First-principles data

Compound; Symmetry; System; experimental value; Theory; Remark; Result
BiLaO8V2; I-4m2, no. 119; -; -; DFT-HSE06; -; formation energy from the elements -2.56 eV per atom
Th2Mo2C3; C2/m; (31-1) surface; -; DFT-r2SCAN; -; surface energy σ 1.53 J/m2
disodium tetratellurite; P-1, no. 2; -; -; DD-r²SCANH with spin-orbit coupling; -; lowest direct band-to-band transition energy minus band gap in DD-r2SCANH 0.17 eV
L12 Fe3Ni (110); -; -; -; DFT-r2SCAN; -; surface energy σ 2.38 J/m2
F6PdZn; R-3, no. 148; -; -; strained cells' levels (r²SCAN, without spin-orbit coupling); -; electron deformation potential 2.4 eV
Lu2BeO4; Pnma; temperature: 300, mass of: Lu, mass: 88.9; -; Boltzmann equation in the hybrid HSE06, with Lu's mass set to 88.9; -; "⟨κ_l⟩ (300 K, BTE, HSE06, one element assigned a different mass) 3.02 W/mK; maximum directional κ_lat at T = 300 K from the phonon BTE with HSE06 force constants and an artificial mass for one element 3.68 W/mK; smallest eigenvalue of κ_lat (HSE06, phonon BTE, T = 300 K, one element's mass altered) 2.58 W/mK; κ_L,max/κ_L,min at 300 K (HSE06 phonon BTE, mass of one element altered) 1.43; HSE06-BTE mean phonon thermal conductivity κ_ph at 300 K with no isotope disorder and the mass of one element substituted 3.02 W/mK; mean relative phonon linewidth at 300 K (BTE, HSE06, one element's mass changed) 7.13 %"
CsBrF6; R-3; (11-20) surface; -; r²SCAN+rVV10; -; VBM depth below vacuum 8.25 eV
Cd2Li2O3; R-3m, no. 166; temperature: 300; -; DFT-r2SCAN; -; "r2SCAN-BTE phonon thermal conductivity at 300 K, maximised over all directions 5.81 W/mK; Tr(κ_L)/3 of the isotopically pure material at 300 K (BTE, r2SCAN functional) 5.35 W/mK; four-phonon scattering fraction for heat-carrying modes at 300 K from the Boltzmann transport equation with r2SCAN 6.8 %; r2SCAN BTE mean free path Λ_50 at 50% thermal conductivity accumulation at 300 K 28.5 nm; r2SCAN-BTE κ_l ∥ a at 300 K 5.81 W/mK; lattice contribution to the thermal conductivity along b at 300 K (Boltzmann transport, r2SCAN meta-GGA) 5.81 W/mK"
CaPr2; I4/mmm, no. 139; -; -; DFT-r2SCAN; "4f moments left out; the magnetic order is undecided"; magnetic moment 0.02 μB/atom
Ga3NO3 (10-10); R-3m, no. 166; -; -; r²SCAN+rVV10; -; VBM depth below vacuum 7.00 eV
In4P3Sb (010); Amm2, no. 38; -; -; r²SCAN+rVV10; -; surface energy σ 0.69 J/m2
FeMgO6Si2; C2/c, no. 15; -; -; r²SCAN+U; -; calculated E_g^dir 2.97 eV
CaY2Te4; C2/m; -; -; DFT-r2SCAN; -; "rigidity modulus 21 GPa; Young's modulus 51 GPa"
tristrontium magnesium disilicate; C2/c, no. 15; -; Sr3MgSi2O8 (monoclinic P21/a, P21/c): band gap 5.96 eV (powder, diffuse reflectance spectroscopy); DFT-HSE06; -; calculated E_g^dir 6.58 eV
Ag3Na8; R-3m, no. 166; -; -; r²SCAN+rVV10; -; "ratio of the two largest principal plasma energies (smaller/larger) 0.98; total solar absorptance of a smooth, flat surface 15 %; visible light transmittance of a film 10 nm thick 58 %; localised surface plasmon Q factor (−ε_1/ε_2) for 633 nm light 2.99; reflectance (633 nm) 85 %; polarization contrast in reflectance at 633 nm 5 points"
Mo7Nb9; Pm-3m, no. 221; -; -; DFT-r2SCAN; -; formation energy from the elements -0.11 eV per atom